Calculated properties

| Crystal | Symmetry | Case | Functional | Remark | Result | measured |
|---|---|---|---|---|---|---|
| GdCu2Ge2 | I4/mmm | - | PBEsol | - | formation energy from the elements -0.57 eV per atom | - |
| Fe7SnAl4 | P-3m1 | fixed Fe7GaAl4 cell | HISS | - | net magnetic moment μ 1.51 μB per atom | - |
| P4Se2S3 | C2/c | fixed As4Se2S3 cell | HSE06+D3(BJ) | - | onset energy of strong light absorption (abs. coeff. 10/μm) 2.141 eV; reflectance (589 nm) 30.71 %; n(589 nm) 3.450; n(193 nm) 2.295; absorption index k at 193 nm 1.476 | - |
| WMn2Ge | P4/mmm | (001) biaxial strain, ε = +1.5% | PBEsol | - | reflectance (589 nm) 62.18 %; n(589 nm) 3.697; absorption index k at 589 nm 4.128; n(193 nm) 1.553; absorption index k at 193 nm 2.847 | - |
| 1T-HfS2 | P-3m1 | +1% uniaxial strain along [0001] | rev-vdW-DF2 | - | hole effective mass (harmonic mean over directions) 0.729 mₑ; E(ε) − E(0) 0.157 meV/atom; uniaxial tensile stress (negative in compression) 0.366 GPa | - |
| caesium lead bromide | I4/mcm | - | r2SCAN-L | - | calculated band gap 2.18 eV | - |
| antifluorite magnesium methanide | - | under biaxial strain of -2.25% in the (001) plane, other dimensions fixed | PBEsol+D3(BJ) | - | hole effective mass (harmonic mean over directions) 0.704 mₑ; E(ε) − E(0) 13.26 meV/atom; mean in-plane stress (negative in compression) -7.550 GPa | - |
| HgGeBi2 | I-42d | - | LAK | - | N(E) within ~0.2 eV of E_F 0.137 states/eV per atom | - |
| HfZrTi2Nb4Ge4 | Amm2 | - | r2SCAN | - | longest Ge–neighbour distance in the first coordination sphere 2.800 angstrom | - |
| FeNi2Au | R-3m | (0001) biaxial strain, ε = +1.5% | r2SCAN | - | mean atomic volume 13.2 Å³ per atom | - |
| BeCuGaS3 | Cc | - | DD-r2SCANH | - | calculated band gap 3.08 eV | - |
| SrIn2CdCl6 | R3 | - | PBEsol | - | formation energy from the elements -1.37 eV per atom | - |
| tricobalt phosphide | I-4 | fixed Mn3P cell | r2SCAN | - | N(E) within ~0.4 eV of E_F 0.756 states/eV per atom; spin polarisation in the vicinity of the Fermi level -50.12 %; largest local magnetic moment (spin contribution) 1.975 μ_B | - |
| Sc3Mn2IrSnGe2 | Amm2 | +1.5% axial strain in the [010] direction | PBEsol | - | net magnetic moment μ 0.61 μB per atom | - |
| Ru8Ni | I4/mmm | - | PET-OMat-S (machine-learned potential) | without LO-TO splitting | highest-frequency Γ mode without LO–TO splitting 237 cm-1 | - |
| NbSi2 | Cmcm | - | HSE12s+SOC | - | mean atomic volume 14.8 Å³ per atom | NbSi2 (P6222): volume = 14.60 Å³/atom (diffraction) |
| Ba2Fe2OSe2F2 | I4/mmm | - | PBEsol+DMFT | - | largest long-lived d-shell local moment in the paramagnetic state 3.820 μ_B; instantaneous d-shell moment (maximum over sites) 3.845 μ_B | - |
| Zr2IrCo | R-3m | - | MACE-MPA-0 (machine-learned potential) | - | formation energy from the elements -0.56 eV per atom | - |
| mercury dibromide | Cmc2_1 | at 1.5 GPa | r2SCAN+D3(BJ) | doubtful | calculated band gap 2.25 eV | HgBr2 (Cmc21) at ambient pressure: band gap = 3.5 eV (end member of Hg(BrxI1-x)2) |
| Ti3Ag3Ni2 | R-3m | - | PBEsol | - | formation energy from the elements 0.09 eV per atom | - |
| c-boron nitride | - | - | LDA | - | mean atomic volume 5.8 Å³ per atom | volume = 5.91 Å³/atom (diffraction) |
| TiAlMo5 | Fmm2 | at 6 GPa | HSE06 | - | calculated band gap 0.00 eV | - |
| Ni2Cu7Sn3 | P3m1 | - | r2SCAN | - | mean atomic volume 13.7 Å³ per atom | - |
| Bi2CN2O2 | P-3m1 | - | PBEsol | - | calculated band gap 1.96 eV | - |